Within RPBE, trigonal GaAl2SbAs2 (space group P3m1) is found to have a volume of 26.8 Å³ per atom.
orthorhombic RuMnS4 (space group Cmmm) was studied in r2SCAN meta-GGA (remark: not the ground state), where its theoretical band gap equals 0.00 eV.
Within HSEsol, Ba2GeO4 (space group Pnma) (at 6 GPa) is found to have a theoretical smallest direct gap of 6.197 eV.
Mg3Zn5O8 (space group Cm) (-2.25% biaxial strain in the (100) plane) was studied in rigid-ion Morse (force field), where its volume equals 11.6 Å³ per atom.
Within HSE06 hybrid DFT, rhombohedral Bi2RuFeO6 (space group R3) (remark: doubtful) is found to have a theoretical band gap of 0.00 eV.
orthorhombic ordered PbZr0.5Ti0.5O3 (space group Pmm2) ((001) plane strained biaxially by +3%) was studied in GGA-PBEsol, where its lattice constant a equals 4.133 Å, its lattice constant b equals 8.179 Å, its lattice constant c equals 4.071 Å and its density equals 7.840 g/cm³.
Within GGA-PBEsol, CoNiTe2 (space group P-3m1) (+1% uniaxial strain along [0001]) (remark: without LO-TO splitting) is found to have a highest zone-center phonon frequency of 195 cm⁻¹.
Li2PdCd (space group Fm-3m) was studied in r2SCAN meta-GGA, where its volume equals 15.0 Å³ per atom.
Within GGA-PBE, tetragonal Fe3Co3Ni4 (space group P4mm) is found to have a lattice constant a of 2.495 Å, a lattice constant c of 17.89 Å, a density of 8.634 g/cm³, a mean distance to the nearest neighbour of 2.485 Å, a shortest distance from Fe to its first shell of neighbours of 2.495 Å and a longest distance from Fe to its first shell of neighbours of 2.543 Å.
rhombohedral ordered MnS0.5Se0.5 (space group R-3m) (opposite spins on successive (0001) layers) was studied in GGA-PBE, where its density equals 5.054 g/cm³ and its mean distance to the nearest neighbour equals 2.596 Å.
Within GGA-PBE, cubic SnSTe (space group F-43m) (at the lattice parameters of ReSTe) is found to have a mean distance to the nearest neighbour of 2.633 Å and a mean distance from the Sn site to its 3 nearest neighbours of 2.547 Å.
orthorhombic IrCo5 (space group Amm2) was studied in GGA-PBE, where its volume equals 11.6 Å³ per atom.
tetragonal Ag6ZnIn (space group P4/mmm) (-2.4% uniaxial deformation along [100]) was studied in GGA-PBE, where its volume equals 18.0 Å³ per atom.
Within GGA-PBEsol, orthorhombic NbSn2 (space group Fddd) (-1.2% uniaxial deformation along [001]) is found to have a volume of 21.8 Å³ per atom. When unstrained NbSn2 (Fddd) is measured, the volume is 22.19 Å³/atom (diffraction).
Within PET-MAD-S 1.6 (machine-learned potential), tetragonal TaO2F (space group P42/mmc) (at p = 1.5 GPa) is found to have a volume of 14.9 Å³ per atom.
cubic Ba3GeS4 (space group Pm-3m) was studied in MACE-MPA-0 (machine-learned potential), where its lowest optical phonon at the zone centre (negative if imaginary) equals -203.4 cm⁻¹.
cubic CsPbI3 (space group Pm-3m) was studied in GGA-PBEsol, where its density equals 4.935 g/cm³, its mean distance to the nearest neighbour equals 3.376 Å, its lattice constant a equals 6.236 Å and its mean distance from the Pb site to its 6 nearest neighbours equals 3.118 Å. Measurements on it find a = 6.289 Å (cubic perovskite).
tetragonal Ba2HfPbO6 (space group P4/mmm) was studied in GGA-PBEsol (remark: doubtful), where its hole mass (harmonic mean over directions) equals 0.687 m_e.
Within PET-OMAD-S (machine-learned potential), monoclinic ordered Sn0.5Ge0.125Si0.375 (space group Pm) (-3% [010] uniaxial strain, lateral dimensions fixed) is found to have an energy relative to the unstrained cell of 6.964 meV/atom and a uniaxial stress, positive in tension of -2.791 GPa.
Within GGA-PBEsol, orthorhombic CsCuS2 (space group Cmcm) is found to have a mean electron effective mass of 0.95 electron masses.
wurtzite InSb (space group P63mc) (started as wurtzite) was studied in GGA-PBEsol, where its theoretical band gap equals 0.00 eV. When InSb (F-43m) is measured, the band gap is 0.16 eV.
tetragonal La2CoAlO6 (space group P4/mmm) (at p = 4 GPa) was studied in GGA-PBE, where its volume equals 10.8 Å³ per atom.
cubic ordered Cd0.5Mg0.5Ga2O4 (space group F-43m) ((001) plane strained biaxially by -2%) was studied in GGA-PBEsol, where its density equals 5.940 g/cm³, its mean distance to the nearest neighbour equals 1.993 Å, its shortest distance from O to its first shell of neighbours equals 1.974 Å, its longest distance from O to its first shell of neighbours equals 2.094 Å and its strain normal to the (001) plane equals 2.674 %.
Within GGA-PBEsol, tetragonal LiVCl4 (space group I41md) is found to have a density of 2.828 g/cm³, a mean distance to the nearest neighbour of 2.341 Å, a lattice constant a of 8.020 Å, a lattice constant c of 7.292 Å and a mean distance from the Cl site to its 3 nearest neighbours of 2.422 Å.